Relaxed structures from a DFT study of Cu on Al's site in AlP (F-43m)

They can include metastable forms and reference structures, such as a clean host or a free molecule. Learned potentials proposed many of the starting structures, and made any amorphous part.

A periodic cell (Al26CuP27, charge -2), relaxed in r2SCAN:
54
Lattice="-8.2175 0 8.2175 0 8.2175 8.2175 -8.2175 8.2175 0" pbc="T T T"
P -4.102 4.12 4.104
P -6.856 6.852 4.1
P -9.594 9.597 4.099
Al -5.483 5.487 5.479
Al -8.221 8.223 5.465
Al -10.955 10.956 5.487
P -6.846 4.107 6.848
P -9.587 6.843 6.841
P -12.337 9.59 6.847
P -6.843 9.595 6.845
P -9.587 12.341 6.846
P -4.1 6.847 6.853
Cu -8.214 0.009 8.219
Al -8.22 5.461 8.223
Al -10.965 8.217 8.213
Al -5.462 8.221 8.22
Al -8.22 10.968 8.217
Al -13.732 10.922 8.261
Al -10.919 13.73 8.265
P -15.106 9.547 9.541
P -9.593 4.099 9.593
P -6.841 6.845 9.588
P -12.339 6.857 9.58
P -9.592 9.593 9.593
P -4.102 9.597 9.596
P -12.328 12.327 9.575
P -6.847 12.338 9.582
P -9.551 15.107 9.553
Al -10.95 5.498 10.949
Al -13.738 8.262 10.92
Al -16.389 10.917 10.919
Al -8.262 13.729 10.918
Al -10.924 16.393 10.925
Al -8.216 8.214 10.969
Al -10.969 10.966 10.974
Al -5.487 10.959 10.957
Al -13.688 13.677 10.968
P -9.583 6.853 12.342
P -12.324 9.568 12.326
P -6.846 9.587 12.336
P -15.08 12.324 12.326
P -9.571 12.327 12.331
P -12.324 15.071 12.323
Al -10.919 8.262 13.741
Al -8.258 10.92 13.734
Al -13.678 10.963 13.682
Al -16.385 13.732 13.734
Al -10.967 13.675 13.689
Al -13.724 16.389 13.725
P -9.537 9.544 15.109
P -12.324 12.322 15.084
P -15.1 15.112 15.1
Al -10.917 10.914 16.391
Al -13.732 13.734 16.386

A periodic cell (Al26CuP27), relaxed in r2SCAN:
54
Lattice="-8.2175 0 8.2175 0 8.2175 8.2175 -8.2175 8.2175 0" pbc="T T T"
Al -2.684 0.022 2.68
Al -2.757 5.465 2.727
P -4.118 4.082 4.1
P -6.844 6.83 4.103
P -9.57 9.584 4.092
Al -2.757 2.709 5.465
Al -10.966 5.495 5.475
Al -5.48 5.463 5.473
Al -0.034 5.461 5.468
Al -8.211 8.204 5.465
P -6.865 4.106 6.845
P -4.107 6.835 6.833
P -9.596 6.864 6.844
P -6.844 9.579 6.832
P -9.6 12.28 6.833
P -12.357 9.581 6.862
Cu -8.221 0.034 8.212
Al -5.526 2.733 8.243
Al -8.229 5.483 8.209
Al -2.726 5.468 8.189
Al -10.982 8.205 8.223
Al -5.472 8.206 8.199
Al -8.223 10.928 8.212
Al -5.507 13.685 8.225
P -9.51 15.021 9.521
P -9.592 4.106 9.573
P -12.351 6.837 9.586
P -6.861 6.861 9.573
P -15.115 9.531 9.563
P -9.609 9.58 9.585
P -4.096 9.581 9.557
P -12.341 12.335 9.584
P -6.85 12.285 9.587
Al -8.191 2.743 10.926
Al -5.487 5.499 10.944
Al -13.726 8.239 10.94
Al -8.24 8.208 10.954
Al -5.478 10.926 10.953
Al -10.977 10.955 10.956
Al -8.205 13.675 10.952
P -9.609 6.834 12.312
P -12.333 9.575 12.32
P -6.882 9.584 12.329
P -15.061 12.337 12.314
P -9.612 12.334 12.322
P -12.334 15.09 12.319
Al -10.941 8.238 13.702
Al -5.55 8.238 13.74
Al -13.694 10.955 13.678
Al -8.265 10.956 13.713
P -12.333 12.333 15.049
P -9.554 9.53 15.081
P -15.162 15.022 15.115
Al -10.928 10.949 16.389

A periodic cell (Al26CuP27, atomic moments summing to 1.2 μB), relaxed in r2SCAN with forces of up to 0.10 eV/Å left:
54
Lattice="-8.2175 0 8.2175 0 8.2175 8.2175 -8.2175 8.2175 0" pbc="T T T"
Al -2.729 0.028 2.73
Al -5.482 2.748 2.735
Al -8.206 5.504 2.74
Al -2.729 5.455 2.733
Al -8.208 10.924 2.731
Al -5.46 8.214 2.759
P -4.107 4.104 4.11
P -6.836 6.848 4.13
P -9.584 9.588 4.125
Al -5.489 0.029 5.486
Al -10.954 5.476 5.482
Al -5.483 5.455 5.488
Al -8.212 8.213 5.489
Al -10.95 10.967 5.485
P -4.125 6.852 6.838
P -6.857 4.082 6.854
P -9.582 6.842 6.852
P -12.312 9.588 6.851
P -6.848 9.597 6.85
P -9.582 12.341 6.852
Cu -8.223 0.078 8.212
Al -13.698 5.506 8.231
Al -8.218 5.46 8.218
Al -2.731 5.51 8.203
Al -10.947 8.212 8.222
Al -5.486 8.214 8.215
Al -13.707 10.923 8.224
Al -2.728 10.925 8.199
Al -8.215 10.965 8.22
P -9.58 4.081 9.579
P -12.306 6.849 9.599
P -6.854 6.844 9.581
P -15.058 9.51 9.597
P -9.586 9.596 9.585
P -4.12 9.59 9.582
P -12.325 12.333 9.584
P -6.849 12.341 9.586
P -9.55 15.103 9.565
Al -8.22 8.214 10.948
Al -5.482 5.478 10.952
Al -10.955 10.963 10.957
P -9.597 6.853 12.309
P -12.327 9.605 12.325
P -6.853 9.591 12.313
P -15.067 12.334 12.328
P -9.586 12.336 12.323
P -12.327 15.066 12.326
Al -8.23 5.509 13.701
Al -10.969 8.225 13.683
Al -8.238 10.927 13.704
Al -13.695 10.963 13.698
P -9.59 9.521 15.058
P -12.329 12.334 15.068
P -15.09 15.104 15.099

A periodic cell (Al26CuP27, charge +2), relaxed in r2SCAN:
54
Lattice="-8.2175 0 8.2175 0 8.2175 8.2175 -8.2175 8.2175 0" pbc="T T T"
Al -5.488 2.768 2.731
Al -2.73 5.444 2.732
Al -8.19 5.526 2.745
Al -8.23 10.919 2.745
Al -2.755 0.062 2.754
Al -5.426 8.184 2.791
P -4.106 4.096 4.111
P -6.834 6.843 4.144
P -9.582 9.578 4.143
Al -2.782 8.198 5.434
Al -5.465 0.06 5.461
Al -2.729 2.765 5.489
Al -5.486 5.444 5.488
Al -10.945 5.483 5.49
Al -8.207 8.212 5.507
Al -5.489 10.964 5.491
P -4.143 6.849 6.835
P -6.861 4.059 6.858
P -9.577 6.833 6.858
P -12.294 9.577 6.852
P -6.856 9.602 6.857
P -9.58 12.354 6.854
Cu -8.22 0.104 8.216
Al -13.694 5.527 8.249
Al -8.217 5.455 8.217
Al -2.736 5.534 8.179
Al -10.929 8.213 8.227
Al -5.506 8.215 8.211
Al -13.691 10.919 8.199
Al -2.743 10.921 8.227
Al -8.214 10.982 8.22
P -9.574 4.061 9.577
P -12.29 6.843 9.599
P -6.862 6.835 9.575
P -15.039 9.45 9.618
P -9.578 9.602 9.577
P -4.14 9.58 9.583
P -12.321 12.331 9.588
P -6.852 12.355 9.584
P -9.555 15.145 9.567
Al -5.493 5.487 10.941
Al -8.224 8.217 10.93
Al -10.945 10.962 10.945
P -9.598 6.848 12.293
P -12.327 9.617 12.327
P -6.853 9.582 12.297
P -15.063 12.331 12.332
P -9.591 12.331 12.318
P -12.326 15.044 12.325
Al -8.249 5.532 13.696
Al -8.217 10.923 13.688
P -9.603 9.46 15.046
P -12.33 12.328 15.064
P -15.087 15.145 15.096

A periodic cell (Al26CuP27, charge +2, atomic moments summing to 1.1 μB), relaxed in r2SCAN:
54
Lattice="-8.2175 0 8.2175 0 8.2175 8.2175 -8.2175 8.2175 0" pbc="T T T"
Al -2.731 2.733 0.015
Al -2.74 0.036 2.737
Al -0.046 2.739 2.733
Al -8.2 5.468 2.748
Al -2.762 5.477 2.729
Al -5.499 8.201 2.739
P -4.118 4.096 4.098
P -6.863 6.838 4.123
P -9.593 9.577 4.123
Al -5.493 0.034 5.465
Al -8.189 2.734 5.468
Al -2.761 2.739 5.475
Al -10.954 5.477 5.486
Al -5.471 5.476 5.469
Al -0.041 5.471 5.457
Al -8.226 8.21 5.493
Al -5.491 10.946 5.472
P -6.858 4.112 6.839
P -4.108 6.845 6.839
P -12.338 9.572 6.848
P -6.854 9.581 6.844
P -9.593 12.303 6.837
P -9.6 6.842 6.852
Al -5.503 2.735 8.183
Al -8.225 5.484 8.209
Al -2.741 5.474 8.182
Al -10.965 8.212 8.217
Al -5.486 8.213 8.201
Al -8.226 10.944 8.21
Al -5.495 13.69 8.236
Cu -8.228 16.417 8.214
P -9.596 4.113 9.577
P -12.345 6.844 9.578
P -6.855 6.846 9.567
P -15.123 9.537 9.554
P -9.601 9.581 9.576
P -4.115 9.573 9.57
P -12.34 12.311 9.587
P -6.863 12.307 9.582
P -9.56 15.069 9.571
Al -5.499 5.482 10.934
Al -8.227 8.212 10.927
Al -10.964 10.945 10.949
Al -5.476 10.957 10.94
P -9.594 6.84 12.298
P -12.338 9.58 12.318
P -6.858 9.576 12.297
P -15.065 12.311 12.308
P -9.605 12.305 12.333
P -12.333 15.038 12.319
Al -10.954 8.206 13.679
P -9.542 9.533 15.085
P -12.333 12.309 15.051
P -15.111 15.073 15.068

A periodic cell (Al26CuP27, charge -1, atomic moments summing to 0.6 μB), relaxed in r2SCAN:
54
Lattice="-8.2175 0 8.2175 0 8.2175 8.2175 -8.2175 8.2175 0" pbc="T T T"
Al -10.909 8.216 2.697
P -4.112 4.111 4.109
P -6.841 6.849 4.099
P -9.575 9.591 4.102
Al -2.747 2.726 5.472
Al -10.956 5.484 5.477
Al -5.482 5.482 5.484
Al -8.209 8.212 5.469
Al -8.212 13.699 5.494
P -4.096 6.85 6.842
P -6.843 9.589 6.844
P -9.594 12.309 6.841
P -6.85 4.108 6.851
P -9.588 6.862 6.851
P -12.338 9.591 6.858
Cu -8.214 0.036 8.218
Al -8.215 5.478 8.217
Al -10.971 8.215 8.227
Al -5.467 8.212 8.21
Al -8.216 10.953 8.217
Al -10.936 13.702 8.222
Al -5.499 13.7 8.211
Al -13.725 10.943 8.256
P -9.529 15.06 9.533
P -9.582 4.113 9.585
P -12.339 6.848 9.592
P -6.849 6.861 9.588
P -15.097 9.559 9.564
P -9.591 9.59 9.59
P -4.097 9.588 9.575
P -12.326 12.336 9.589
P -6.843 12.311 9.595
Al -13.72 8.257 10.933
Al -16.398 10.947 10.932
Al -8.224 13.702 10.942
Al -10.956 5.479 10.952
Al -5.474 5.485 10.959
Al -8.225 8.215 10.969
Al -5.471 10.943 10.96
Al -10.964 10.96 10.967
P -9.592 6.845 12.332
P -12.325 9.583 12.329
P -6.858 9.593 12.335
P -15.061 12.338 12.325
P -9.588 12.335 12.328
P -12.325 15.087 12.328
Al -5.525 8.216 13.74
Al -10.927 8.254 13.719
Al -8.255 10.943 13.725
Al -13.685 10.963 13.689
P -9.556 9.556 15.094
P -12.322 12.336 15.066
P -15.125 15.058 15.119
Al -10.924 10.943 16.4

A periodic cell (Al26CuP27, charge +1, atomic moments summing to 0.6 μB), relaxed in r2SCAN:
54
Lattice="-8.2175 0 8.2175 0 8.2175 8.2175 -8.2175 8.2175 0" pbc="T T T"
Al -5.486 5.496 0.023
Al -2.726 0.047 2.72
Al -8.197 5.494 2.74
Al -2.738 5.452 2.736
Al -8.215 10.935 2.724
Al -5.463 8.206 2.759
P -4.114 4.088 4.107
P -6.838 6.836 4.126
P -9.575 9.579 4.12
Al -5.502 0.046 5.49
Al -2.741 2.739 5.477
Al -10.959 5.488 5.479
Al -5.483 5.453 5.484
Al -0.028 5.499 5.478
Al -8.209 8.206 5.488
P -9.588 6.843 6.85
P -4.125 6.845 6.833
P -6.851 9.593 6.843
P -9.59 12.32 6.845
P -6.865 4.08 6.85
P -12.321 9.579 6.858
Cu -8.232 0.072 8.207
Al -8.222 5.469 8.212
Al -2.735 5.502 8.187
Al -10.953 8.207 8.226
Al -5.492 8.211 8.204
Al -13.717 10.933 8.217
Al -8.219 10.956 8.216
P -9.582 4.082 9.574
P -12.313 6.836 9.598
P -6.863 6.848 9.575
P -15.071 9.487 9.589
P -9.596 9.594 9.582
P -4.119 9.581 9.565
P -12.334 12.33 9.584
P -6.851 12.32 9.587
P -9.541 15.084 9.553
Al -5.492 5.49 10.942
Al -8.233 8.214 10.943
Al -10.963 10.962 10.951
Al -5.483 10.954 10.951
P -9.601 6.843 12.308
P -12.335 9.6 12.32
P -6.869 9.584 12.314
P -15.066 12.331 12.319
P -9.6 12.335 12.318
P -12.335 15.068 12.319
Al -10.976 8.224 13.673
Al -8.246 10.941 13.699
Al -13.702 10.963 13.693
P -9.587 9.501 15.059
P -12.333 12.333 15.057
P -15.108 15.085 15.108
Al -10.948 10.939 16.413

A periodic cell (Al63CuP64, charge -2), relaxed in r2SCAN:
128
Lattice="-10.9567 0 10.9567 0 10.9567 10.9567 -10.9567 10.9567 0" pbc="T T T"
P -4.11 4.11 4.109
P -6.851 6.851 4.107
P -9.592 9.587 4.095
P -12.331 12.328 4.095
Al -5.481 5.481 5.478
Al -8.231 8.229 5.467
Al -10.96 10.957 5.453
Al -13.687 13.686 5.469
P -6.85 4.11 6.849
P -9.589 6.846 6.844
P -4.109 6.851 6.849
P -12.327 9.587 6.842
P -6.846 9.587 6.844
P -15.071 12.327 6.844
P -9.591 12.325 6.844
P -12.328 15.071 6.844
Al -8.229 5.468 8.228
Al -10.963 8.211 8.214
Al -5.469 8.229 8.229
Al -13.702 10.952 8.212
Al -8.214 10.959 8.213
Al -16.447 13.685 8.229
Al -10.955 13.7 8.213
Al -13.687 16.447 8.229
P -9.587 4.097 9.587
P -12.326 6.841 9.59
P -6.846 6.845 9.588
P -15.07 9.586 9.587
P -9.587 9.585 9.586
P -4.096 9.585 9.591
P -17.82 12.327 9.586
P -12.328 12.327 9.586
P -6.844 12.324 9.591
P -15.071 15.07 9.587
P -9.59 15.07 9.589
P -12.328 17.819 9.588
Cu -10.956 0.007 10.956
Al -10.958 5.45 10.959
Al -13.702 8.21 10.954
Al -8.214 8.211 10.963
Al -16.46 10.955 10.955
Al -10.958 10.954 10.957
Al -5.452 10.956 10.959
Al -19.218 13.652 10.999
Al -13.702 13.699 10.96
Al -8.214 13.7 10.954
Al -16.437 16.434 10.973
Al -10.959 16.459 10.957
Al -13.654 19.215 11.003
P -12.33 4.094 12.329
P -15.072 6.845 12.328
P -9.59 6.841 12.326
P -17.822 9.589 12.323
P -12.328 9.585 12.328
P -6.843 9.588 12.327
P -20.586 12.287 12.286
P -15.071 12.324 12.325
P -9.587 12.327 12.328
P -4.097 12.328 12.331
P -17.81 15.061 12.319
P -12.327 15.069 12.326
P -6.846 15.071 12.327
P -15.065 17.806 12.321
P -9.589 17.819 12.325
P -12.29 20.584 12.289
Al -13.687 5.468 13.686
Al -16.449 8.231 13.684
Al -10.955 8.21 13.702
Al -19.221 10.997 13.652
Al -13.702 10.958 13.702
Al -8.214 10.951 13.701
Al -21.873 13.652 13.654
Al -16.449 13.695 13.699
Al -10.961 13.699 13.702
Al -5.471 13.687 13.687
Al -19.174 16.419 13.699
Al -13.7 16.444 13.7
Al -8.23 16.447 13.685
Al -16.426 19.168 13.7
Al -11.003 19.216 13.652
Al -13.657 21.868 13.656
P -12.329 6.845 15.072
P -15.072 9.587 15.071
P -9.588 9.586 15.071
P -17.81 12.317 15.061
P -12.325 12.323 15.072
P -6.846 12.326 15.07
P -20.553 15.06 15.062
P -15.064 15.06 15.065
P -9.588 15.07 15.07
P -17.806 17.8 15.065
P -12.321 17.806 15.064
P -15.065 20.549 15.064
Al -13.685 8.231 16.448
Al -16.437 10.974 16.436
Al -19.173 13.694 16.422
Al -8.229 13.686 16.447
Al -21.898 16.434 16.435
Al -16.435 16.427 16.436
Al -10.974 16.434 16.437
Al -19.171 19.166 16.446
Al -13.7 19.167 16.425
Al -16.437 21.898 16.436
Al -10.956 10.954 16.461
Al -13.698 13.694 16.45
P -12.325 9.588 17.821
P -15.061 12.316 17.81
P -9.586 12.326 17.819
P -17.806 15.058 17.807
P -12.318 15.06 17.81
P -20.55 17.806 17.808
P -15.064 17.799 17.806
P -17.808 20.547 17.807
Al -13.653 10.997 19.222
Al -16.422 13.693 19.174
Al -10.998 13.651 19.219
Al -19.171 16.442 19.171
Al -13.698 16.418 19.174
Al -21.869 19.215 19.218
Al -16.445 19.166 19.171
Al -19.215 21.869 19.215
P -17.808 17.806 20.55
P -12.286 12.286 20.586
P -15.062 15.06 20.554
P -20.582 20.584 20.581
Al -13.654 13.65 21.873
Al -16.436 16.434 21.898
Al -19.219 19.215 21.869

A periodic cell (Al63CuP64, atomic moments summing to 1.2 μB), relaxed in r2SCAN:
128
Lattice="-10.9567 0 10.9567 0 10.9567 10.9567 -10.9567 10.9567 0" pbc="T T T"
Al -5.479 5.478 -0.001
Al -2.716 0.018 2.718
Al -8.217 5.481 2.739
Al -2.73 5.457 2.73
Al -5.468 8.207 2.742
Al -10.941 8.251 2.729
Al -10.943 13.657 2.721
Al -8.197 10.96 2.762
P -4.107 4.101 4.108
P -6.844 6.844 4.112
P -9.571 9.587 4.126
P -12.319 12.323 4.117
Al -5.478 0.014 5.478
Al -5.477 5.471 5.479
Al 0 5.478 5.479
Al -13.691 8.221 5.478
Al -8.214 8.207 5.49
Al -2.739 8.209 5.471
Al -10.949 10.952 5.486
Al -5.478 10.952 5.478
Al -13.691 13.696 5.481
P -6.848 4.101 6.849
P -4.109 6.845 6.846
P -9.588 6.836 6.856
P -12.323 9.584 6.852
P -6.848 9.584 6.85
P -15.061 12.326 6.853
P -9.584 12.331 6.851
P -12.324 15.068 6.851
Al -8.241 0.018 8.237
Al -8.226 5.457 8.226
Al -2.737 5.482 8.219
Al -16.436 8.222 8.222
Al -10.956 8.21 8.221
Al -5.484 8.209 8.217
Al -13.691 10.954 8.223
Al -8.217 10.955 8.218
Al -16.433 13.695 8.222
Al -10.953 13.7 8.221
P -9.597 4.081 9.594
P -12.326 6.838 9.587
P -6.855 6.838 9.588
P -15.061 9.585 9.59
P -9.588 9.585 9.587
P -4.119 9.592 9.573
P -17.798 12.323 9.594
P -12.325 12.33 9.589
P -6.851 12.331 9.584
P -15.062 15.068 9.589
P -9.586 15.077 9.587
P -12.326 17.813 9.585
Al -2.719 8.259 10.941
Cu -10.964 0.097 10.95
Al -10.957 5.462 10.956
Al -5.478 5.478 10.955
Al -13.692 8.21 10.957
Al -8.222 8.211 10.956
Al -19.189 8.253 10.973
Al -16.429 10.952 10.964
Al -10.957 10.956 10.956
Al -5.483 10.954 10.95
Al -19.196 13.655 10.97
Al -13.692 13.699 10.96
Al -8.22 13.7 10.954
Al -10.955 16.447 10.958
P -12.319 4.08 12.317
P -15.058 6.837 12.326
P -9.589 6.839 12.324
P -17.79 9.588 12.342
P -12.326 9.585 12.324
P -6.853 9.586 12.322
P -20.536 12.246 12.339
P -15.063 12.33 12.329
P -9.589 12.331 12.324
P -4.112 12.324 12.318
P -17.81 15.056 12.326
P -12.327 15.077 12.327
P -6.849 15.068 12.324
P -15.054 17.825 12.318
P -9.584 17.812 12.331
P -12.28 20.584 12.295
Al -10.957 8.211 13.691
Al -5.479 8.223 13.69
Al -13.695 10.955 13.695
Al -8.222 10.955 13.69
Al -16.432 13.697 13.7
Al -10.959 13.7 13.693
Al -5.478 13.695 13.69
Al -19.175 16.43 13.695
Al -13.692 16.45 13.694
P -12.325 6.838 15.058
P -15.064 9.584 15.065
P -9.591 9.586 15.059
P -17.789 12.332 15.081
P -12.329 12.331 15.061
P -6.852 12.326 15.06
P -20.543 15.057 15.061
P -15.064 15.08 15.062
P -9.589 15.068 15.063
P -17.807 17.81 15.062
P -12.319 17.822 15.057
P -15.057 20.548 15.056
Al -8.223 8.222 16.433
Al -10.963 10.954 16.428
Al -19.169 13.697 16.438
Al -13.702 13.699 16.431
Al -8.222 13.696 16.433
Al -16.436 16.443 16.434
Al -10.958 16.435 16.434
P -12.341 9.592 17.791
P -15.083 12.333 17.787
P -9.596 12.326 17.798
P -17.808 15.08 17.806
P -12.329 15.061 17.804
P -20.551 17.824 17.814
P -15.066 17.81 17.805
P -17.814 20.549 17.812
Al -10.972 8.258 19.19
Al -13.715 10.971 19.153
Al -16.438 13.698 19.168
Al -10.98 13.663 19.188
Al -13.698 16.429 19.172
Al -19.177 16.451 19.177
P -12.334 12.259 20.53
P -15.064 15.059 20.542
P -17.814 17.823 20.551
P -20.579 20.585 20.586
Al -13.678 13.66 21.891

A periodic cell (Al63CuP64, charge -1, atomic moments summing to 0.6 μB), relaxed in r2SCAN:
128
Lattice="-10.9567 0 10.9567 0 10.9567 10.9567 -10.9567 10.9567 0" pbc="T T T"
Al -5.487 8.222 2.733
Al -13.631 10.952 2.678
P -4.107 4.106 4.105
P -6.849 6.844 4.108
P -9.581 9.586 4.099
P -12.311 12.331 4.094
Al -5.479 5.473 5.477
Al -8.221 8.222 5.473
Al -2.737 8.221 5.482
Al -10.951 10.953 5.461
Al -13.689 13.684 5.465
P -6.852 4.106 6.85
P -9.587 6.847 6.846
P -4.111 6.844 6.846
P -12.325 9.592 6.843
P -6.843 9.587 6.843
P -15.068 12.325 6.846
P -9.584 12.326 6.841
P -12.326 15.06 6.839
Al -8.226 5.471 8.226
Al -10.957 8.218 8.213
Al -5.471 8.223 8.221
Al -13.698 10.954 8.216
Al -8.211 10.957 8.211
Al -16.451 13.683 8.225
Al -10.953 13.694 8.212
Al -13.7 16.422 8.214
Al -10.956 19.183 8.241
P -9.592 4.105 9.589
P -6.846 6.848 9.586
P -12.327 6.854 9.587
P -15.072 9.592 9.589
P -9.586 9.591 9.585
P -4.096 9.587 9.58
P -17.825 12.329 9.601
P -12.328 12.328 9.586
P -6.84 12.326 9.584
P -15.075 15.059 9.588
P -9.585 15.065 9.584
P -12.334 17.785 9.578
Cu -10.956 0.045 10.956
Al -10.956 5.473 10.956
Al -13.701 8.218 10.956
Al -8.213 8.218 10.956
Al -16.455 10.954 10.963
Al -10.957 10.958 10.956
Al -5.459 10.953 10.95
Al -19.211 13.68 10.997
Al -13.702 13.694 10.96
Al -8.212 13.694 10.952
Al -16.435 16.437 10.963
Al -10.957 16.436 10.956
Al -13.664 19.188 10.957
Al -8.25 19.187 10.954
P -12.322 4.106 12.322
P -15.069 6.847 12.326
P -9.586 6.854 12.326
P -17.819 9.586 12.331
P -12.329 9.59 12.327
P -6.843 9.591 12.323
P -20.571 12.302 12.309
P -15.073 12.326 12.328
P -9.586 12.328 12.326
P -4.09 12.328 12.31
P -17.806 15.073 12.326
P -12.329 15.065 12.328
P -6.84 15.059 12.324
P -15.058 17.812 12.319
P -9.581 17.786 12.334
P -12.256 20.537 12.263
Al -13.688 5.471 13.686
Al -10.957 8.218 13.699
Al -19.203 10.993 13.67
Al -13.703 10.958 13.701
Al -8.216 10.954 13.696
Al -21.873 13.684 13.666
Al -16.445 13.7 13.7
Al -10.961 13.694 13.7
Al -5.463 13.683 13.686
Al -19.17 16.44 13.7
Al -13.697 16.442 13.697
Al -8.215 16.422 13.697
Al -16.424 19.178 13.691
Al -10.958 19.185 13.671
P -15.043 20.558 15.043
P -12.328 6.847 15.066
P -15.072 9.586 15.068
P -9.59 9.592 15.07
P -17.805 12.325 15.066
P -12.33 12.325 15.071
P -6.846 12.325 15.065
P -20.543 15.076 15.067
P -15.067 15.07 15.066
P -9.589 15.06 15.073
P -17.801 17.819 15.067
P -12.321 17.81 15.06
Al -8.221 8.221 16.444
Al -16.435 10.97 16.435
Al -5.479 10.954 16.434
Al -19.169 13.701 16.427
Al -13.7 13.7 16.443
Al -8.226 13.684 16.447
Al -21.908 16.437 16.435
Al -16.434 16.442 16.435
Al -10.964 16.436 16.435
Al -13.692 19.178 16.425
Al -10.964 10.953 16.452
P -12.333 9.584 17.812
P -15.066 12.324 17.804
P -9.603 12.33 17.819
P -17.803 15.071 17.804
P -12.328 15.075 17.803
P -20.55 17.81 17.808
P -15.068 17.819 17.802
P -17.828 20.558 17.826
Al -13.667 10.993 19.198
Al -8.283 10.95 19.235
Al -16.425 13.7 19.17
Al -10.998 13.683 19.204
Al -19.173 16.442 19.172
Al -13.7 16.439 19.17
Al -16.446 19.178 19.178
P -15.064 15.073 20.544
P -17.812 17.811 20.55
P -12.301 12.301 20.562
P -20.616 20.535 20.606
Al -13.659 13.68 21.873
Al -16.435 16.436 21.906

A periodic cell (Al63CuP64, charge +1, atomic moments summing to 1.7 μB), relaxed in r2SCAN:
128
Lattice="-10.9567 0 10.9567 0 10.9567 10.9567 -10.9567 10.9567 0" pbc="T T T"
Al -2.727 2.73 0.024
Al -5.477 5.477 0.011
Al -8.225 8.227 0.015
Al -2.735 0.021 2.737
Al -5.482 2.747 2.743
Al -0.024 2.731 2.732
Al -8.214 5.48 2.741
Al -2.745 5.487 2.744
Al -10.943 8.227 2.735
Al -5.477 8.219 2.742
Al -8.229 10.944 2.732
P -4.109 4.112 4.11
P -6.849 6.852 4.109
P -9.591 9.592 4.115
P -12.326 12.326 4.121
Al -5.478 0.018 5.478
Al -8.212 2.747 5.47
Al -2.744 2.746 5.486
Al -10.943 5.477 5.479
Al -5.478 5.483 5.478
Al -0.014 5.478 5.477
Al -13.692 8.217 5.486
Al -8.214 8.218 5.482
Al -10.956 10.956 5.494
Al -5.478 10.952 5.478
Al -8.22 13.691 5.478
P -6.847 4.111 6.847
P -4.107 6.852 6.847
P -9.589 6.854 6.851
P -12.329 9.586 6.854
P -6.85 9.591 6.85
P -15.063 12.327 6.853
P -9.585 12.33 6.853
P -12.326 15.066 6.853
Al -8.221 0.02 8.219
Al -10.931 2.731 8.225
Al -5.474 2.747 8.214
Al -13.689 5.476 8.223
Al -8.211 5.487 8.211
Al -2.742 5.48 8.215
Al -16.431 8.217 8.221
Al -10.956 8.221 8.224
Al -5.479 8.219 8.212
Al -0.014 8.227 8.221
Al -2.726 10.942 8.225
Al -13.694 10.957 8.224
Al -8.218 10.958 8.222
Al -10.957 13.695 8.222
Al -5.474 13.691 8.219
Al -8.219 16.431 8.218
P -9.587 4.12 9.586
P -12.328 6.85 9.587
P -6.847 6.853 9.588
P -15.065 9.586 9.587
P -9.587 9.59 9.589
P -4.112 9.591 9.588
P -17.796 12.326 9.587
P -12.327 12.329 9.589
P -6.847 12.331 9.585
P -15.062 15.066 9.587
P -9.585 15.067 9.585
P -12.322 17.803 9.589
Al -8.228 2.731 10.933
Al -5.478 5.477 10.944
Al -2.732 8.227 10.94
Al -10.956 5.491 10.956
Al -13.694 8.221 10.957
Al -8.218 8.221 10.955
Al -16.425 10.956 10.958
Al -10.956 10.958 10.957
Al -5.487 10.957 10.955
Al -13.695 13.695 10.958
Al -8.218 13.696 10.955
Al -10.956 16.427 10.957
Cu -10.956 21.903 10.958
P -12.325 4.12 12.326
P -15.065 6.853 12.325
P -9.584 6.851 12.325
P -17.802 9.592 12.324
P -12.326 9.589 12.324
P -6.847 9.587 12.326
P -20.577 12.302 12.296
P -15.066 12.331 12.328
P -9.586 12.329 12.323
P -4.116 12.326 12.327
P -17.813 15.057 12.326
P -12.328 15.066 12.328
P -6.851 15.066 12.326
P -15.06 17.808 12.329
P -9.591 17.803 12.324
P -12.307 20.574 12.307
Al -8.223 5.478 13.691
Al -10.956 8.221 13.689
Al -5.482 8.219 13.692
Al -13.694 10.957 13.69
Al -8.219 10.958 13.689
Al -16.437 13.691 13.696
Al -10.955 13.695 13.691
Al -13.693 16.431 13.697
P -12.324 6.854 15.061
P -15.064 9.591 15.061
P -9.584 9.587 15.059
P -17.813 12.324 15.06
P -12.328 12.33 15.06
P -6.849 12.326 15.06
P -20.545 15.058 15.058
P -15.066 15.062 15.069
P -9.586 15.066 15.06
P -17.806 17.8 15.063
P -12.327 17.808 15.064
P -15.062 20.539 15.064
Al -13.7 8.219 16.429
Al -8.221 8.218 16.428
Al -10.956 10.957 16.419
Al -13.691 13.69 16.437
Al -16.435 16.434 16.435
P -12.322 9.591 17.796
P -15.056 12.323 17.811
P -9.586 12.326 17.792
P -17.802 15.062 17.803
P -12.323 15.057 17.812
P -20.542 17.808 17.806
P -15.064 17.799 17.807
P -17.807 20.539 17.806
P -15.055 15.056 20.546
P -17.81 17.808 20.542
P -12.291 12.299 20.575
P -20.564 20.573 20.562
